First-principles data

Within PBEsol, at 300 K with vibrations, Ti2WAl (Fm-3m) is found to have a volume at 300 K with vibrations by PBEsol of 15.70 Å³ per atom. Pd4LaGe12 (Im-3, No. 204) was studied in a learned potential, Reuss's bound at 300 K, on a structure that the potential relaxed and DFT didn't, where its Reuss bulk modulus at 300 K by a learned potential equals 104.7 GPa. Within linear response in r2SCAN, L21 AlCu2Sc is found to have an electron-phonon coupling λ of 0.30. CsAuBr3 perovskite (I4/mmm) was studied in PBE0, where its net magnetic moment equals 0.00 μB/atom. stannite Cu2ZnSiTe4 (I-42m) was studied in r2SCAN+rVV10, where its hole mass in the heaviest direction equals 0.42 mₑ, its holes' distance to the next band at their edge equals 0.00 eV, its electrons' least distance to the next band, among the states near their edge equals 1.06 eV, its holes' least distance to the next band, among the states near their edge equals 0.00 eV and its complexity factor of the electrons equals 2.0. The (110) surface of Nb6GaTe (Pm-3) was studied in PBEsol, where its surface energy equals 2.11 J/m2. TiSiSe4 (C2/m, No. 12) was studied in r2SCAN+rVV10 (remark: without LO-TO splitting), where its highest zone-center phonon frequency equals 453 cm-1. Experiment gives TaH (phase not stated) a density of 15.1 g/cm³ (298 K). TaH (P63mc) was studied in r2SCAN, where its density equals 14.19 g/cm³, its cohesive energy equals 5.19 eV/atom and its states at Fermi level equals 0.233 per eV per atom. Within r2SCAN+rVV10, Cu8KSe8 (P-3m1, No. 164) is found to have a least plasma energy over polarisations of 1.05 eV, a share of sunlight that a flat surface absorbs of 54 %, a plasmonic quality −ε1/ε2 at 633 nm of 0.00, a reflectance at 633 nm of 30 %, a transmittance of daylight through a film 10 nm thick of 67 % and a contrast of the reflectance between polarisations at 633 nm of 7 points. Within HSE06, NbTiInN4 (Cmc2_1, No. 36) is found to have a computed least direct gap of 1.57 eV. TlRbI2 (P4/mmm, No. 123) was studied in r2SCAN+rVV10, where its binding energy of the lowest exciton with the ions' screening equals 0.0926 eV, its radius of the lowest exciton with the ions' screening equals 11.4 Å, its phonon energy under which nine tenths of the ions' screening lies equals 14 meV, its share by which the ions weaken the lowest exciton's binding equals 44 % and its ratio of the direct exciton's binding energy to the energy of the highest polar phonons equals 6.77. Within a fit to the RPA's screening (on r2SCAN's bands), beta-gallium(II) sulfide (P6_3/mmc, No. 194) is found to have an inverse range of the screening of 1.22 Å⁻¹. CuPtMg2 (Fm-3m, No. 225) was studied in anisotropic Eliashberg theory in r2SCAN, where its superconducting temperature by anisotropic Eliashberg theory in r2SCAN equals 0.0 K. POBr9 (P-1) was studied in an independent-particle absorption spectrum (r2SCAN+D4, shifted to HSE06's gap) (remark: by direct transitions alone, 0.68 eV above the indirect gap), where its photon energy at which absorption reaches 1 per μm equals 3.30 eV. CdPd3Sr3As4 (Pmmm, No. 47) was studied in r2SCAN, where its mean absorption of a small sphere in water from 700 to 1350 nm equals 9.3 μm² per μm³ and its mean absorption of a small sphere in water from 400 to 700 nm equals 15.2 μm² per μm³. Within r2SCAN, Rh3H8 (Pm-3m, No. 221) is found to have a logarithmic mean energy of the phonons that couple in r2SCAN of 41.8 meV, a London penetration depth without defects in r2SCAN of 69 nm, a coherence length without defects in r2SCAN of 17 nm, a spread of the superconducting gap over the Fermi surface in r2SCAN of 43 % and a product of λ and the phonons' mean square energy in r2SCAN of 5261 meV². Within r2SCAN+rVV10, for the best-conducting or the mean polarisation, PdNb9 (R-3m, No. 166) (remark: above a zero of ε1 at 4.13 eV that is too damped to count) is found to have an energy of the lowest plasmon for the best-conducting or the mean polarisation of 11.20 eV. Within r2SCAN+rVV10, RhV3H (P4_2/mmc, No. 131) is found to have a formation energy of -0.30 eV/atom. Within r2SCAN+rVV10, protactinium tetrachloride (PaCl4) (I4_1/amd, No. 141) is found to have a net magnetic moment of 0.00 μB/atom. Within r2SCAN, YThZr (I4mm) is found to have a formation energy of 0.12 eV/atom. Within r2SCAN with independent particles and HSE06's gap, Sb8O11 (Imm2, No. 44) is found to have an electronic permittivity by independent particles of 4.72, a spread of the onset of absorption between polarisations of 0.64 eV, a limiting solar efficiency of a film 500 nm thick of 7.2 % and an absorption coefficient at 589 nm of 0.00 per μm. Nd2SbTe3 (P2_1/m, No. 11) was studied in r2SCAN+rVV10, where its difference between the highest and the lowest plasma frequency equals 4.73 eV. Na2HfF6 (P-31m) (gap: own, wavelength: 589, thickness: 500) was studied in r2SCAN with independent particles and r2SCAN's gap, where its electronic permittivity by independent particles equals 2.13. Measurements on ZrSiSe (P4/nmm) find a volume of 18.30 Å³/atom (diffraction). zirconium silicon selenide (ZrSiSe) (P4/nmm, No. 129) was studied in r2SCAN+rVV10, where its volume equals 18.6 Å³/atom.